DFT results

| Formula | Symmetry | Case | Functional | Result |
|---|---|---|---|---|
| triclinic Zr10IrVO24 | #1 | - | r²SCAN+U | shear modulus 83 GPa; Young's modulus 218 GPa |
| tetragonal Fe4Pt3Au | #139 | - | r2SCAN | formation energy -0.2 eV/atom |
| trigonal NaTa3N4 | #164 | - | r2SCAN | volume 11 Å³/atom |
| tetragonal EuMg8Hg23Te32 | #111 | - | HSE06 | theoretical band gap 0.8 eV |
| hexagonal ZrTiN2 | #194 | (10-11) face | r2SCAN | work function 3.5 eV |
| tetragonal Ba4LaBiSe4 | #87 | - | r2SCAN | volume 37 Å³/atom |
| rhombohedral Zr3Re5Be | #148 | (0001) face | r2SCAN | surface energy 2.4 J/m2 |
| monoclinic CsTi3Bi3 | #12 | - | r²SCAN+rVV10 | density 7.68 g/cm³; energy above competing phases -26 meV/atom; cohesive energy 3.70 eV/atom; states at Fermi level 0.48 per eV per atom |
| tetragonal Ba3Sc2O5Cl2 | #139 | - | HSE06 | theoretical band gap 5.2 eV |
| orthorhombic SrCaMgSi2O7 | #35 | - | a hybrid's calculation of manganese's light (HSE06 ΔSCF on r²SCAN+U's structure, scaled to measurement) | energy of Mn²⁺'s emission 2.29 eV |
| Ra2InPaO6 | Fm-3m | - | r2SCAN | formation energy -3.1 eV/atom |
| trigonal CaBePH | #156 | - | HSE06 | volume 13 Å³/atom |
| monoclinic Ir10BeZn9 | #8 | (20-3) face, slab: large | r2SCAN | adsorption energy of Cl by r2SCAN -1.91 eV |
| V12Re3Tc | Cmmm | - | r2SCAN | net magnetic moment 0.0 μB/atom |
| half-Heusler ZrNiGe | - | - | r2SCAN | bulk modulus 150 GPa |
| tetragonal Bi2P3N7 | #113 | - | HSE06 | theoretical least direct gap 3.51 eV; theoretical band gap with spin-orbit coupling 2.47 eV |